First-principles data

| Crystal | Space group | Method | Result |
|---|---|---|---|
| Zn16Hf7MoO32 | C2/m | r2SCANh | density 6.83 g/cc; decomposition energy (negative if stable) 77 meV/atom |
| tetragonal calcium tungstate (CaWO4) | I41/a | a hybrid's calculation of manganese's light (HSE06 ΔSCF on r2SCAN+U's structure, scaled to measurement) | Mn²⁺ photoluminescence (PL) energy 2.313 eV |
| monoclinic Co5Fe2 | C2/m | r2SCAN | minimum swap energy ΔE_swap over pairs of unlike atoms 0.08 eV |
| LaRhZn | Pnma | r2SCAN | elastic shear modulus 27 GPa; modulus of elasticity 74 GPa |